Calculated properties

Br1 I1 O1 Rb4 (No. 63) | r²SCAN+rVV10 | E_form -1.55 eV/atom
Al10 Cr2 Mg1 (No. 63) | r²SCAN | plasma energy ħω_p 2.82 eV | root-mean-square Fermi velocity 3.63 ×10⁵ m/s | λ × ρ0 24.9 ×10⁻¹⁶ Ω m² | lowest plasma frequency ωp 2.60 eV | largest principal value of ωp 3.14 eV | ρ × λ (best axis) 22.0 ×10⁻¹⁶ Ω m²
La2 S2 Se1 (No. 36) | r²SCAN+rVV10 | DOS effective mass md* of the conduction band 0.44 m0 | Nc at 300 K 7.4e+18 cm^-3 | energy distance from the lowest conduction band to the next 0.99 eV | hole effective mass 0.87 m0 | hole density-of-states effective mass 1.5 m0 | NV (300 K) 4.4e+19 cm^-3
C2 P1 S3 Y6 (No. 12) | r²SCAN | real part of the dielectric function at 633 nm 8.6 | ε2 at 633 nm 5.2
O8 Pb3 Ra2 (No. 12) | r²SCAN | shortest Pb–O bond length 2.16 Å | shortest Ra–O bond length 2.66 Å
LaRu2Ga2B (P4/mmm) | r²SCAN | occupation n_4s per Ga atom 1.1 | band center ε_4s − EF of occupied Ga states -6.86 eV | occupation n_4p per Ga atom 2.0 | band center ε_4p − EF of occupied Ga states -2.92 eV | occupation n_2p per B atom 2.2 | band center ε_2p − EF of occupied B states -3.74 eV
Au1 Cu1 Sn1 (No. 139) | r²SCAN | rigidity modulus 34.2 GPa | Young's modulus 92.4 GPa | Poisson's ratio σ 0.35 | density 11.6 g/cm3 | bulk modulus 103 GPa | elastic anisotropy (universal index) 0.06
B2 Co1 Ir5 Sc2 (No. 127) | r²SCAN | magnetisation μ0M 0.043 T | spin polarization at EF 1 %; vs experiment: saturation moment per atom = 0.12 μB (polycrystal, Faraday balance)
Cd1 Cs3 I8 Rb3 (No. 166) | r²SCAN+rVV10 | calculated smallest same-k valence-to-conduction gap with SOC 2.91 eV
C3H5N9O4 (No. 11) | HSE | calculated band gap 2.58 eV
Np2 Rb3 S7 (No. 65) | HSE | calculated band gap 0.00 eV
NaGaHfBr6 (P-31c) | HSE | calculated band gap 2.86 eV
As1 La4 N2 Te2 (No. 12) | r²SCAN+rVV10 | magnetization M 0.00 Bohr magnetons per atom
BaSrNi4Ge2 (P-6m2) | r²SCAN | E_form -0.39 eV/atom
Ir1 Si2 Zr2 (No. 71) | r²SCAN | V/N 16.7 Å³ per atom
Ca2 Cd2 K1 Sb3 (No. 62) | r²SCAN+rVV10 | occupation n_3p per K atom 6.0 | VBM-referenced center of mass of the occupied K 3p partial DOS -15.02 eV | occupation n_4d per Cd atom 10 | VBM-referenced center of mass of the occupied Cd 4d partial DOS -9.24 eV | occupation n_5s per Sb atom 1.8 | VBM-referenced center of mass of the occupied Sb 5s partial DOS -9.15 eV
Ge2 Rh1 Ru1 Sr2 (No. 115), 99Ru Mössbauer spectrum | r²SCAN | Ru IS vs. Ru metal -0.46 mm/s | eQV_zz(Ru) 0.15 mm/s | electric field gradient Vzz at Ru 1.89 ×10²¹ V/m² | asymmetry parameter η of the Ru EFG tensor 0.00
Cd1 I1 Li1 Te1 (No. 160) | r²SCAN+rVV10 | electric field gradient Vzz at Te -19.5 ×10²¹ V/m² | asymmetry parameter η of the Te EFG tensor 0.00 | electric field gradient Vzz at I 11.7 ×10²¹ V/m² | asymmetry parameter η of the I EFG tensor 0.00 | absolute value of eQV_zz/h at the iodine nucleus 195 MHz | frequency of the uppermost I NQR line 58.6 MHz
Dy2 O1 S2 (No. 62) | r²SCAN | average net Bader charge per Dy atom 2.05 e | average net Bader charge per O atom -1.39 e | average net Bader charge per S atom -1.36 e
H7 I1 N2 (No. 60) | r²SCAN+rVV10 | average Bader volume of N 18.3 Å3 | average Bader volume of H 3.7 Å3 | average Bader volume of I 57.9 Å3
C20H14F4O4 (No. 2) | r²SCAN+rVV10 shifted to the HSE06 gap | long-wavelength index of refraction 1.76 | electronic contribution to the dielectric constant 3.10 | refractive index at 589 nm 1.83 | optical birefringence (λ → ∞) 0.505 | Δn(589 nm) 0.616 | constringence 14
RbBePO4 (Pna21) | r²SCAN | effective mass of electrons 0.53 m0
Mn7 O48 P12 V1 (No. 1) | r²SCAN+U | shortest P–O bond length 1.51 Å | shortest V–O bond length 1.82 Å | shortest Mn–O bond length 1.84 Å
YTa2N4 (Cmcm) | r²SCAN | occupation n_4d per Y atom 1.4 | band center ε_4d − EF of occupied Y states -4.79 eV | occupation n_5d per Ta atom 2.8 | band center ε_5d − EF of occupied Ta states -5.40 eV | occupation n_2p per N atom 4.1 | band center ε_2p − EF of occupied N states -4.83 eV